DFT results

When Bi3Co (Pnma) is measured, the band gap is 0 eV (a metal, no gap). Within r2SCAN+DMFT at 600 K with a fixed double counting, paramagnetic, Bi3Co (P-3m1) (double counting: fixed, bands: r2scan, kelvin: 600) is found to have a paramagnet's gap by DMFT of 0.0 eV.
Cr2C (P-3m1) (no spin) was studied in DFT (r2SCAN), where its energy of formation equals 0.12 eV/atom.
Within r2SCAN+DMFT at 600 K with a fixed double counting, paramagnetic, CrHfTe (P4/nmm) (double counting: fixed, bands: r2scan, kelvin: 600) is found to have a paramagnet's gap by DMFT of 0.0 eV, a paramagnet's largest lasting local moment along one axis by DMFT of 2.38 μB and a largest instantaneous local moment along one axis by DMFT of 3.05 μB.
SrSb2Te4 (Pnma) was studied in DFT (r2SCAN), where its calculated band gap equals 0.62 eV.